Mn₃Co₂₀B₆ (space group Fm3̄m) / r2SCAN meta-GGA / net magnetic moment 1.30 μB per atom [expt.: Mn3Co20B6 (alloy, Fm-3m): saturation moment per atom = 0.6931 μB (6 K, SQUID magnetometry)]
ordered Hf₀.₈₇₅Ti₀.₁₂₅O₂ (space group P1) / a learned potential, quasi-harmonic to first order, on a structure that the potential relaxed and DFT didn't / mean linear thermal expansion at 300 K by a learned potential 8.2 10⁻⁶/K / mean linear thermal expansion from 300 to 1000 K by a learned potential 9.5 10⁻⁶/K / mean Grüneisen parameter at 300 K by a learned potential 1.52 / thermal pressure coefficient at 300 K by a learned potential 4.29 MPa/K
LiLa₄NiO₈ (space group Cmmm), (001) face / r2SCAN meta-GGA (remark: may be polar) / surface energy 1.26 J/m²
YSb3Te6 (space group P21/m) / r²SCAN+rVV10 / density 6.08 g/cm³ / energy above competing phases 33 meV/atom / cohesive energy 3.26 eV/atom
ordered Sr₀.₇₅Ca₀.₂₅S (space group Cmmm) / AFQMC on cohesion (with the RPA's size correction) / cohesive energy by AFQMC 4.83 eV per atom / share of the cohesive energy that comes from correlation 27 %
TiFe₅ (space group P3̄m1) / r2SCAN meta-GGA / net magnetic moment 1.75 μB per atom
alpha-Hg₃S₂Cl₂ / GW (G₀W₀@HSE06) / theoretical band gap 3.90 eV [expt.: band gap = 2.56 eV (indirect)]
W2N3 (space group Cm) / r2SCAN meta-GGA / bulk modulus 287 GPa
BaV₄O₉ (space group P4/n) / r²SCAN+U / largest atomic moment 0.70 μB / magnetisation 0.00 T / lead of parallel spins over the best other order -2 meV per magnetic atom
GaCr₃S₆ (space group I4₁/amd) / r2SCAN meta-GGA / bulk modulus 76 GPa
In₅SnSb₃Te (space group P1) / r²SCAN+rVV10 / theoretical least direct gap 0.08 eV
Y₂SeS₂ (space group Pnma) / r²SCAN+rVV10 / theoretical band gap 0.97 eV
SrMgFe₄O₇ (space group Cc) / r²SCAN+U / shear modulus 41 GPa / Young's modulus 109 GPa
AgTe₂ (space group C2/m) / r²SCAN+rVV10 / formation energy 0.01 eV per atom
CsAg₂Cl₃ (space group Immm) / r²SCAN+rVV10 / density 4.58 g/cm³ / energy above competing phases 7 meV/atom / cohesive energy 3.07 eV/atom
β-potassium silanide, (210) face / r2SCAN meta-GGA / surface energy 0.14 J/m²